Simulation summary

With QSGW, we obtain for spinel ZnGa2O4 (Fd-3m) a lowest direct quasiparticle bandgap at the QSGW level of 6.66 eV.
Calculations on pyroxene-type BiGaO3 with QSGW yield a lowest direct quasiparticle bandgap at the QSGW level of 4.60 eV.
With QSGW, we obtain for GeS (Cmcm) a lowest direct quasiparticle bandgap at the QSGW level of 1.29 eV. In the lab, GeS (Pnma) shows a smallest direct gap of 1.6 eV (single crystal, room-temperature absorption).
With QSGW, we obtain for α-LiGaO2 (R-3m) a lowest direct quasiparticle bandgap at the QSGW level of 8.38 eV. Experimentally, LiGaO2 (Pna21) has a band gap of 5.6 eV (powder, optical band gap).
Calculations on Ag2HgGeTeS3 (Cm) with QSGW yield a lowest direct quasiparticle bandgap at the QSGW level of 1.26 eV.
Calculations on CaAl2Si2-type BaMg2As2 with QSGW yield a lowest direct quasiparticle bandgap at the QSGW level of 2.83 eV.
With QSGW, we obtain for K2ZnGeTe4 (I-42m) a lowest direct quasiparticle bandgap at the QSGW level of 2.12 eV.
With QSGW, we obtain for HfGeTe4 (Cmc21) a lowest direct quasiparticle bandgap at the QSGW level of 1.12 eV.